r2SCANh gives NdTiTaO6 (space group Pna2_1) a heat of formation of -3.49 eV/atom.
HSE06 predicts that CsBiUO6 (space group Imma) has a heat of formation of -2.10 eV/atom.
rev-vdW-DF2 gives Si8Sb6As8Te9 (space group P312) a heat of formation of -0.07 eV/atom.
r2SCAN gives LiRuGa2 (space group Fm-3m) a heat of formation of -0.36 eV/atom.
r2SCAN gives TeSe (space group P4/nmm) a heat of formation of 0.20 eV/atom.
r2SCAN+rVV10 predicts that CaNb2O4 (space group Pbcm) has a heat of formation of -2.97 eV/atom.
r2SCAN gives HfTi3NbN5 (space group R3m) a heat of formation of -1.75 eV/atom.
HSE06 predicts that Zn2SnSiN4 (space group I-4) has a heat of formation of -0.40 eV/atom.
optB88-vdW gives TiSnGe2Se6 (space group R3) a heat of formation of -0.53 eV/atom.
PBEsol predicts that CaAg2 (space group Imma) has a heat of formation of -0.28 eV/atom. Measurements on it find a formation enthalpy of -72 kJ/mol (by solution calorimetry).
r2SCAN gives TmTa5B12 (space group P6/mmm) a heat of formation of -0.74 eV/atom.
r2SCAN predicts that Er2O2(SO4) (space group C2/c) has a heat of formation of -2.98 eV/atom.
r2SCAN0 predicts that Hf2ZrO6 (space group I4_1/amd) has a heat of formation of -3.82 eV/atom.
r2SCAN gives Ca5Ti3Ta4N12 (space group P-3m1) a heat of formation of -1.54 eV/atom.
r2SCAN+rVV10 predicts that BeGeN2 (space group P-4m2) has a heat of formation of -0.83 eV/atom.
r2SCAN+U predicts that ErCu3FeTi3O12 (space group R-3) has a heat of formation of -2.44 eV/atom.
r2SCAN gives NaNdF4 (space group P3) a heat of formation of -3.99 eV/atom. Experimentally, NaNdF4 (alloy, P-6) has a formation enthalpy of -2295 kJ/mol (298 K, oxide melt solution calorimetry).
r2SCAN+rVV10 predicts that HgBSe (space group R-3m) has a heat of formation of -0.11 eV/atom.
r2SCAN predicts that Li2PtGe3 (space group P63/mmc) has a heat of formation of -0.39 eV/atom.
HSE06 gives Ga4Al2O9 (space group P-3c1) a heat of formation of -2.33 eV/atom.
r2SCAN+U predicts that CoTaNb2O5 (space group Amm2) has a heat of formation of -2.14 eV/atom.
r2SCAN+rVV10 gives TlHg3Cd3SnSb3Se12 (space group R3) a heat of formation of -0.40 eV/atom.
r2SCAN+U gives ScAl(BO3)2 (space group R-3) (non-spin-polarized) a heat of formation of -3.21 eV/atom.
r2SCAN predicts that Ti2CoCu (space group Fm-3m) has a heat of formation of -0.22 eV/atom.
r2SCAN predicts that YAgO2 (space group R-3m) has a heat of formation of -2.48 eV/atom.
r2SCAN predicts that CdMn3SeS3 (space group P3m1) has a heat of formation of -1.00 eV/atom.
r2SCAN predicts that Hf2RhIr (space group Cmcm) has a heat of formation of -1.05 eV/atom.
r2SCAN gives Ti6C2N (space group P4_2/mnm) a heat of formation of -0.99 eV/atom.
r2SCAN predicts that BaCaZnTe3 (space group Pnma) has a heat of formation of -1.51 eV/atom.
r2SCAN gives YVH6 (space group C2/m) a heat of formation of -0.32 eV/atom.
r2SCAN+U predicts that V6Si4O17 (space group P1) has a heat of formation of -2.77 eV/atom.
r2SCAN predicts that KYMg4Se4S2 (space group P-3m1) has a heat of formation of -1.70 eV/atom.